DFT results

When SiO₂ (silicon(IV) oxide) in Pna2₁ is calculated with HSE06@PBE, the calculated smallest valence-to-conduction band gap at the same k-point is 7.563 eV. When SiO2 (P42/mnm) is measured, the optical gap is 8.75 eV (single crystal, 290 K, optical absorption threshold).